First-principles data

- CuTiSbS<sub>4</sub> [Pnma, No. 62]: r2SCAN+rVV10 volume 20.8 Å³ per atom
- Pr<sub>2</sub>Co<sub>2</sub>Al [Immm, No. 71]: r²SCAN volume 21.0 Å³ per atom [observed: volume 20.26 Å³/atom (diffraction)]
- Li4InO2 [R-3m]: r2SCAN+rVV10 volume 11.4 Å³ per atom
- Sr<sub>3</sub>MnO<sub>4</sub> [Pca2<sub>1</sub>, No. 29]: r²SCAN volume 16.1 Å³ per atom
- Ir<sub>2</sub>Au<sub>3</sub> [R-3m, No. 166]: r²SCAN volume 16.2 Å³ per atom
- Rb3Fe2GaO6 [P21]: r²SCAN volume 16.8 Å³ per atom
- Ta<sub>3</sub>B [Pmmm, No. 47]: r²SCAN volume 14.7 Å³ per atom
- GeN [Pnnm, No. 58]: r²SCAN volume 14.7 Å³ per atom
- TaMn7Ni8Sb8 [F-43m]: r²SCAN volume 17.2 Å³ per atom
- BeSn<sub>2</sub>N<sub>2</sub> [P2<sub>1</sub>, No. 4]: r2SCAN+rVV10 volume 16.2 Å³ per atom
- FrK<sub>2</sub>As [Fm-3m, No. 225]: r²SCAN volume 36.7 Å³ per atom
- Hg<sub>3</sub>Bi<sub>2</sub>P<sub>4</sub> [F222, No. 22]: r2SCAN+rVV10 volume 26.1 Å³ per atom
- MnTc<sub>3</sub>O<sub>8</sub> [C222, No. 21]: r²SCAN volume 11.9 Å³ per atom
- Sn<sub>3</sub>O<sub>5</sub>Te [Pca2<sub>1</sub>, No. 29]: r2SCAN+rVV10 volume 16.4 Å³ per atom
- CsCaP [P4/nmm, No. 129]: LAK volume 35.0 Å³ per atom
- Ti<sub>2</sub>Te<sub>3</sub> [Pbcn, No. 60]: r2SCAN+rVV10 volume 25.6 Å³ per atom
- CoSnO<sub>4</sub> [P-1, No. 2]: r2SCAN+U+rVV10 volume 10.3 Å³ per atom
- PtAu<sub>2</sub>O<sub>5</sub> [P2/m, No. 10]: r²SCAN volume 13.2 Å³ per atom
- CoCu<sub>2</sub>GeAs<sub>3</sub> [C2/m, No. 12]: r2SCAN+rVV10 volume 15.6 Å³ per atom
- SrHf<sub>2</sub>O<sub>5</sub> [P1, No. 1]: r²SCAN volume 13.8 Å³ per atom
- IrO(NO3)2 [C2/c]: r2SCAN+rVV10 volume 13.2 Å³ per atom
- K<sub>10</sub>LaSi<sub>3</sub>O<sub>12</sub>(NO<sub>3</sub>) [R3, No. 146]: r²SCAN volume 16.9 Å³ per atom
- ZrAg<sub>3</sub>Si [I4mm, No. 107]: r²SCAN volume 18.9 Å³ per atom
- MnSeO3 [Pnma]: r2SCAN+U+rVV10 volume 12.2 Å³ per atom [observed: volume 12.33 Å³/atom (diffraction)]
- MnTcO<sub>4</sub> [I4<sub>1</sub>md, No. 109]: r²SCAN volume 10.1 Å³ per atom
- Ti<sub>2</sub>Ge<sub>2</sub>O<sub>5</sub> [P-4m2, No. 115]: r2SCAN+U volume 13.1 Å³ per atom
- Te<sub>2</sub>SO<sub>3</sub> [P1, No. 1]: r2SCAN+rVV10 volume 20.4 Å³ per atom
- Zr<sub>2</sub>AgSi [P-1, No. 2]: r²SCAN volume 18.9 Å³ per atom
- WZn<sub>3</sub>As<sub>4</sub> [P-1, No. 2]: r2SCAN+rVV10 volume 19.2 Å³ per atom
- BiGaTiS5 [P21/m]: r2SCAN+rVV10 volume 22.2 Å³ per atom
- NaLiMgS<sub>2</sub> [P3m1, No. 156]: r2SCAN+rVV10 volume 19.2 Å³ per atom
- MgHf<sub>3</sub>Mo [P3, No. 143]: r²SCAN volume 20.9 Å³ per atom